Simulation summary

r²SCAN+D3(BJ) gives the (100) facet of GaAg₂SrS₄ in I4̄2m, tetragonal (10.1 Å film) (remark: doubtful: the cells may differ in a second way, such as a distortion that only some of them made, so their differences needn't come from the stated change) a density of electronic states g(E) within roughly 0.2 eV on either side of the Fermi level of 0.420 states/eV per atom. r²SCAN+SOC gives the (100) surface of Ba3AuAg3 in C2/m (11.2 Å film) (remark: doubtful: it includes the strain energy of another functional's geometry) a surface energy σ of 0.5 J m-2. r²SCAN+rVV10 gives a Cu atom occupying a Si lattice site (Cu_Si) in Ba₃SiO₅ in I4/mcm, tetragonal (1 in 4) a net spin magnetisation per cell of 3 μ_B and a largest local magnetic moment (spin contribution) of 1.028 μ_B. r²SCAN gives the (100) facet of CoCaSi in P4/nmm, tetragonal (13.5 Å film) a surface energy σ of 1.4 J m-2. r²SCAN+D3(BJ) gives Br substituting for Se (next to 2 Hf and 1 Ti) in Hf3TiS5Se3 in Cm (1 in 9) an a-axis length of 12.54 Å, a unit-cell parameter b of 7.242 Å, a lattice parameter c of 5.995 Å, an average nearest-neighbor distance at the 3-coordinate dopant site of 2.788 Å and a change in cell volume per atom of 0.204 %. PBEsol gives BiSrO₃ in C2/c, monoclinic a calculated widest band gap in the vicinity of the Fermi level of 0.573 eV and a calculated HOMO-LUMO gap of 0.573 eV. r²SCAN predicts that Sn2Cd2PbSeTe4 in Cmmm has a ρ_calc of 6.891 g/cm³, an average nearest-neighbor distance of 2.954 Å, an a-axis length of 6.282 Å, a unit-cell parameter b of 30.74 Å, a lattice parameter c of 6.282 Å and an average distance from Pb to its 6 nearest neighbors of 3.183 Å. vdW-DF3-opt1 gives KCdBiCl6 in P312 (remark: doubtful: it includes the strain energy of another functional's geometry) an enthalpy of formation of -1.4 eV per atom. HSE06 predicts that the (010) facet of FeNbGe in Pnma, orthorhombic (7.6 Å film) has a density of electronic states g(E) within roughly 0.2 eV on either side of the Fermi level of 0.317 states/eV per atom, a spin polarization around the Fermi energy of -18.42 % and a largest local magnetic moment (spin contribution) of 3.228 μ_B. optB88-vdW predicts that the (010) facet of SnRhY₂ in P2₁/m, monoclinic (5.8 Å film) has a work function Φ of 3.5 eV. r²SCAN predicts that Rh₁₁AgIr₃Fe in P4/mmm, tetragonal has a density of electronic states g(E) within roughly 0.4 eV on either side of the Fermi level of 1.141 states/eV per atom, a spin polarization around the Fermi energy of -0.60 % and a largest local magnetic moment (spin contribution) of 3.432 μ_B. r²SCAN+SOC gives the (110) surface of Y2ZnAl in P4/mmm (10.0 Å film) a work function Φ of 3.6 eV. HSE06 predicts that the (010) facet of Al₂In₄Sr₃ in C2/m, monoclinic (7.3 Å film) (remark: doubtful: it includes the strain energy of another functional's geometry) has a surface energy σ of 0.8 J m-2. optB88-vdW gives the (010) facet of NiNbTi in Ima2, orthorhombic (9.1 Å film) a density of electronic states g(E) within roughly 0.2 eV on either side of the Fermi level of 1.246 states/eV per atom. PBEsol gives Zn₃Hg₆TeS₅Se₃ in P1, triclinic (middle pair) (remark: doubtful: the reference from which the result counts may be unsound) a pair association energy (negative favors association) of -0.040 eV. r²SCAN predicts that Sb substituting for Sn (site 2 of 3) in AuCu5Sn6 in P-3m1 (16.7% Sb) has an a-axis length of 4.196 Å, a lattice parameter c of 15.31 Å, an average nearest-neighbor distance at the 6-coordinate dopant site of 2.777 Å and a change in cell volume per atom of 0.536 %. r²SCAN predicts that the (010) facet of SnKH in P2₁/m, monoclinic (6.9 Å film) has an IP of 2.9 eV. PBEsol gives a neutral Cl-on-Tl antisite (Cl_Tl) in TlO₃Cl in R3m, rhombohedral (35-atom cell, from the pure elements) a defect formation energy of 3.8 eV. PBEsol gives a neutral vacancy on the Sc sublattice (V_Sc) in AlIrSc₂ in Fm3̄m, cubic (32-atom cell) a density of electronic states g(E) within roughly 0.4 eV on either side of the Fermi level of 0.549 states/eV per atom. PET-OMAD-S (machine-learned potential) predicts that RbNbCl6 in R-3 has a cell volume per atom of 28 Å³/atom. LDA predicts that Al₃Ti in I4/mmm, tetragonal has a density of electronic states g(E) within roughly 0.4 eV on either side of the Fermi level of 0.382 states/eV per atom. rVV10 gives a two-dimensional (2D) nanosheet of ordered HfS₁.₅Se₀.₅ in Pm, monoclinic (2 layers) a cleavage energy Ecl of 0.4 J m-2. LDA gives the (101̄0) facet of AlCu₂Ca in P6₃/mmc, hexagonal (3.6 Å film) a work function Φ of 2.7 eV. OFR2 predicts that Al₇Cu₃Ru₄ in P4/mmm, tetragonal has a density of electronic states g(E) within roughly 0.4 eV on either side of the Fermi level of 0.350 states/eV per atom. optB88-vdW gives Br substituting for Ru in RuAl2 in Fddd (1 in 8) (remark: doubtful: it includes the strain energy of another functional's geometry) a substitutional energy of 5.9 eV. r²SCAN predicts that the (010) surface of SrMg5In6 in Cmmm (14.2 Å film) has a work function Φ of 3.8 eV. r²SCAN gives a neutral Sn-on-Ti antisite (Sn_Ti) in ordered Zr₁.₅Ti₀.₅CSn in P3m1, trigonal (32-atom cell) an average outward displacement of the defect's nearest neighbors of 0.092 Å and a maximum host-atom displacement of 0.114 Å. rev-vdW-DF2 predicts that ZrTe₃ in P2₁/m, monoclinic has a cell volume per atom of 29 Å³/atom. Experimentally, ZrTe3 (P21/m) has a volume of 28.95 Å³/atom (293 K, diffraction). PBEsol gives MnK₂Cl₄Br₂ in I4/mmm, tetragonal a calculated band-gap energy of 0.7 eV. LDA predicts that a neutral vacancy on the Ga sublattice (V_Ga) (site 3 of 3) in Ga₃In₃As₂Sb₄ in P3m1, trigonal (36-atom cell) (remark: doubtful) has a net spin magnetisation per cell of 0.362 μ_B and a largest local magnetic moment (spin contribution) of 0.081 μ_B. PBEsol predicts that a Mg atom occupying a Bi lattice site (Mg_Bi) in tetragonal zircon VBiO₄ (1 in 6) has a calculated widest band gap in the vicinity of the Fermi level of 2.267 eV and a calculated HOMO-LUMO gap of 0.000 eV. LDA predicts that a neutral Li interstitial in Ga5AlAs5Sb in Cm (36-atom cell) has a calculated widest band gap in the vicinity of the Fermi level of 0.345 eV and a calculated HOMO-LUMO gap of 0.000 eV.